r2SCAN+rVV10 shifted to the HSE06 gap gives orthorhombic In5P3S3 (space group Pmm2) a refractive index in the long-wavelength limit of 2.64, an ε_inf of 6.96, a refractive index n (λ = 589 nm) of 2.96, a long-wavelength refractive-index anisotropy of 0.024, a birefringence at 589 nm of 0.061 and a direct absorption edge (α = 1 μm⁻¹) of 2.02 eV. r2SCAN shifted to the HSE06 gap gives triclinic AgCuF5 (space group P-1) a refractive index in the long-wavelength limit of 2.36, an ε_inf of 5.56, a refractive index n (λ = 589 nm) of 3.56, a long-wavelength refractive-index anisotropy of 1.036, a birefringence at 589 nm of 2.959 and a direct absorption edge (α = 1 μm⁻¹) of 2.15 eV. r2SCAN+rVV10 shifted to the HSE06 gap predicts that triclinic CAs2O5 (space group P1) has a refractive index in the long-wavelength limit of 1.82, an ε_inf of 3.31, a refractive index n (λ = 589 nm) of 1.85, a long-wavelength refractive-index anisotropy of 0.156, a birefringence at 589 nm of 0.166 and an Abbe number Vd of 36. r2SCAN shifted to the HSE06 gap gives triclinic GdNb2O6 (space group P-1) a refractive index in the long-wavelength limit of 2.47, an ε_inf of 6.10, a refractive index n (λ = 589 nm) of 1.46, a long-wavelength refractive-index anisotropy of 0.734, a birefringence at 589 nm of 0.976 and a direct absorption edge (α = 1 μm⁻¹) of 1.50 eV. r2SCAN shifted to the HSE06 gap gives tetragonal ordered Ta0.5Nb0.5O2 (space group I41md) a refractive index in the long-wavelength limit of 3.03, an ε_inf of 9.16, a refractive index n (λ = 589 nm) of 3.00, a long-wavelength refractive-index anisotropy of 0.452, a birefringence at 589 nm of 1.093 and a direct absorption edge (α = 1 μm⁻¹) of 1.44 eV. r2SCAN+U shifted to the HSE06 gap predicts that monoclinic Ca2TiVO6 (space group C2/m) has a refractive index in the long-wavelength limit of 2.27, an ε_inf of 5.14, a refractive index n (λ = 589 nm) of 2.39, a long-wavelength refractive-index anisotropy of 0.071, a birefringence at 589 nm of 0.083 and a direct absorption edge (α = 1 μm⁻¹) of 2.40 eV. r2SCAN+rVV10 shifted to the HSE06 gap gives C13H11Cl2N2Sb (space group P21/m) a refractive index in the long-wavelength limit of 1.97, an ε_inf of 3.87, a refractive index n (λ = 589 nm) of 2.07, a long-wavelength refractive-index anisotropy of 0.551, a birefringence at 589 nm of 0.663 and an Abbe number Vd of 11. r2SCAN shifted to the HSE06 gap predicts that AlPO4 (space group Ima2) has a refractive index in the long-wavelength limit of 1.39, an ε_inf of 1.92, a refractive index n (λ = 589 nm) of 1.39, a long-wavelength refractive-index anisotropy of 0.001, a birefringence at 589 nm of 0.001 and an Abbe number Vd of 86. In experiments on AlPO4 (P3221), the electronic permittivity is 2.32 (in the basal plane, optical value quoted from Weber's handbook). In experiments on AlPO4 (berlinite), the refractive index is 1.529 (at 589 nm, single tabulated index). r2SCAN shifted to the HSE06 gap gives hexagonal CeCd3P3 (space group P63/mmc) a refractive index in the long-wavelength limit of 3.28, an ε_inf of 10.8, a refractive index n (λ = 589 nm) of 4.00, a long-wavelength refractive-index anisotropy of 0.148, a birefringence at 589 nm of 0.165 and a direct absorption edge (α = 1 μm⁻¹) of 1.20 eV. r2SCAN+rVV10 shifted to the HSE06 gap predicts that monoclinic C3H2AgN3O3 (space group P21/c) has a refractive index in the long-wavelength limit of 1.93, an ε_inf of 3.74, a refractive index n (λ = 589 nm) of 2.01, a long-wavelength refractive-index anisotropy of 0.513, a birefringence at 589 nm of 0.563 and an Abbe number Vd of 17. r2SCAN+U+rVV10 shifted to the HSE06 gap gives tetragonal SrCoCl4 (space group I41/a) a refractive index in the long-wavelength limit of 1.76, an ε_inf of 3.08, a refractive index n (λ = 589 nm) of 1.78, a long-wavelength refractive-index anisotropy of 0.016, a birefringence at 589 nm of 0.018 and an Abbe number Vd of 40. r2SCAN shifted to the HSE06 gap predicts that rhombohedral SrCaU2O8 (space group R-3m) has a refractive index in the long-wavelength limit of 2.26, an ε_inf of 5.10, a refractive index n (λ = 589 nm) of 2.36, a long-wavelength refractive-index anisotropy of 0.036, a birefringence at 589 nm of 0.097 and an Abbe number Vd of 15. r2SCAN shifted to the HSE06 gap predicts that orthorhombic CaHf(PO4)2 (space group Pnma) has a refractive index in the long-wavelength limit of 1.69, an ε_inf of 2.87, a refractive index n (λ = 589 nm) of 1.71, a long-wavelength refractive-index anisotropy of 0.042, a birefringence at 589 nm of 0.043 and an Abbe number Vd of 65. r2SCAN+rVV10 shifted to the HSE06 gap gives triclinic C14H15NO2 (space group P-1) a refractive index in the long-wavelength limit of 1.83, an ε_inf of 3.34, a refractive index n (λ = 589 nm) of 1.90, a long-wavelength refractive-index anisotropy of 0.467, a birefringence at 589 nm of 0.583 and an Abbe number Vd of 13. r2SCAN shifted to the HSE06 gap gives monoclinic CsPd(SO4)2 (space group C2/m) a refractive index in the long-wavelength limit of 1.85, an ε_inf of 3.42, a refractive index n (λ = 589 nm) of 1.97, a long-wavelength refractive-index anisotropy of 0.164, a birefringence at 589 nm of 0.222 and a direct absorption edge (α = 1 μm⁻¹) of 2.69 eV. r2SCAN+rVV10 shifted to the HSE06 gap gives CdCl2-type CdBr2 (space group R-3m) a refractive index in the long-wavelength limit of 1.99, an ε_inf of 3.97, a refractive index n (λ = 589 nm) of 2.05, a long-wavelength refractive-index anisotropy of 0.031, a birefringence at 589 nm of 0.033 and an Abbe number Vd of 26. When CdBr2 (R-3m) is measured, the refractive index is 2.027 (at 589 nm, middle principal value). r2SCAN+rVV10 shifted to the HSE06 gap predicts that monoclinic C7H8ClNO3S (space group Cc) has a refractive index in the long-wavelength limit of 1.76, an ε_inf of 3.09, a refractive index n (λ = 589 nm) of 1.80, a long-wavelength refractive-index anisotropy of 0.228, a birefringence at 589 nm of 0.257 and an Abbe number Vd of 28. r2SCAN+rVV10 shifted to the HSE06 gap predicts that monoclinic RhPoBr (space group C2/m) has a refractive index in the long-wavelength limit of 3.47, an ε_inf of 12.0, a refractive index n (λ = 589 nm) of 4.52, a long-wavelength refractive-index anisotropy of 0.410, a birefringence at 589 nm of 0.729 and a direct absorption edge (α = 1 μm⁻¹) of 1.47 eV. r2SCAN+rVV10 shifted to the HSE06 gap predicts that monoclinic C7H4S3 (space group C2/c) has a refractive index in the long-wavelength limit of 2.18, an ε_inf of 4.77, a refractive index n (λ = 589 nm) of 2.49, a long-wavelength refractive-index anisotropy of 0.199, a birefringence at 589 nm of 0.257 and a direct absorption edge (α = 1 μm⁻¹) of 2.41 eV. r2SCAN shifted to the HSE06 gap predicts that triclinic MgSe2O7 (space group P-1) has a refractive index in the long-wavelength limit of 1.66, an ε_inf of 2.74, a refractive index n (λ = 589 nm) of 1.68, a long-wavelength refractive-index anisotropy of 0.020, a birefringence at 589 nm of 0.018 and an Abbe number Vd of 46. r2SCAN+rVV10 shifted to the HSE06 gap gives monoclinic C14H16O3 (space group P21/m) a refractive index in the long-wavelength limit of 1.83, an ε_inf of 3.35, a refractive index n (λ = 589 nm) of 1.97, a long-wavelength refractive-index anisotropy of 0.591, a birefringence at 589 nm of 0.871 and a direct absorption edge (α = 1 μm⁻¹) of 3.11 eV. r2SCAN+rVV10 shifted to the HSE06 gap gives trigonal LiBaBiCl6 (space group P312) a refractive index in the long-wavelength limit of 1.85, an ε_inf of 3.44, a refractive index n (λ = 589 nm) of 1.90, a long-wavelength refractive-index anisotropy of 0.020, a birefringence at 589 nm of 0.023 and an Abbe number Vd of 24. r2SCAN shifted to the HSE06 gap predicts that orthorhombic Sr2ZnNpS5 (space group Cmc21) has a refractive index in the long-wavelength limit of 2.30, an ε_inf of 5.27, a refractive index n (λ = 589 nm) of 2.42, a long-wavelength refractive-index anisotropy of 0.097, a birefringence at 589 nm of 0.134 and a direct absorption edge (α = 1 μm⁻¹) of 2.63 eV. r2SCAN+rVV10 shifted to the HSE06 gap predicts that tetragonal Fr2PbBr2Cl2 (space group I4/mmm) has a refractive index in the long-wavelength limit of 1.85, an ε_inf of 3.44, a refractive index n (λ = 589 nm) of 1.92, a long-wavelength refractive-index anisotropy of 0.023, a birefringence at 589 nm of 0.012 and an Abbe number Vd of 15.